{"formula": "cubic ZrO2", "sg": "Fm-3m", "expt.": "ZrO2 (monoclinic, P21/c): smallest direct gap 5.3 eV (electron energy loss spectroscopy)", "xc": "PBE0@PBE", "calculated direct band gap [eV]": 6.463}
{"formula": "TiMnO4", "sg": "Pmn21", "xc": "hybrid DFT (HSE06)", "remark": "not the ground state", "magnetic moment per atom [Bohr magnetons per atom]": 0.50}
{"formula": "Al2AsSb", "sg": "P-4m2", "xc": "PBEsol+D3(BJ)+SOC", "lowest q = 0 optical phonon frequency ν_opt (minus sign if imaginary) [cm-1]": 68.48}
{"formula": "Ta2As3P", "sg": "Cm", "case": "+2% uniaxial deformation along [001], cell otherwise fixed", "xc": "DFT-PBEsol", "energy relative to the unstrained structure [meV/atom]": 6.107, "tension-positive uniaxial stress [GPa]": 5.585}
{"formula": "CdIn2Se4", "sg": "I-4", "case": "on the lattice of ZnIn2Se4", "expt.": "unstrained CdIn2Se4 (β, I-4): smallest direct gap 1.49 eV (absorption edge)", "xc": "HSE06@PBE", "calculated direct band gap [eV]": 1.581}
{"formula": "Hf3W3Zr2C4", "sg": "P3m1", "case": "+1.2% (0001) biaxial strain", "xc": "DFT-PBEsol", "density of states within about 0.4 eV of the Fermi energy [states/eV per atom]": 0.669, "energy relative to the unstrained structure [meV/atom]": 4.323, "average in-plane normal stress (+ tensile, − compressive) [GPa]": 4.089}
{"formula": "YInAl2O6", "sg": "R32", "xc": "HSE06@PBE", "calculated E_gap [eV]": 3.95}
{"formula": "Si3Ge3N8", "sg": "R3", "case": "+4.5% uniaxial deformation along [0001], cell otherwise fixed", "xc": "PBE+D3(BJ)", "energy relative to the unstrained structure [meV/atom]": 27.29, "tension-positive uniaxial stress [GPa]": 17.57}
{"formula": "Cd2Hg2SeTe3", "sg": "R3m", "xc": "Stillinger-Weber (force field)", "volume per atom [A^3/atom]": 32.3}
{"formula": "ScGaBi2O6", "sg": "R3", "case": "+1.6% [11-20] uniaxial strain", "xc": "CHGNet 0.3.0 (machine-learned potential)", "volume per atom [A^3/atom]": 13.3}
{"formula": "MgCd4Zn3O8", "sg": "Pm", "case": "+2.4% uniaxial strain along [001]", "xc": "SevenNet-0 (machine-learned potential)", "energy relative to the unstrained structure [meV/atom]": 2.033, "tension-positive uniaxial stress [GPa]": 1.923}
{"formula": "TaMo", "sg": "Cmmm", "case": "on the lattice of WMo", "xc": "MACE-MPA-0 (machine-learned potential)", "lowest q = 0 optical phonon frequency ν_opt (minus sign if imaginary) [cm-1]": 170.3}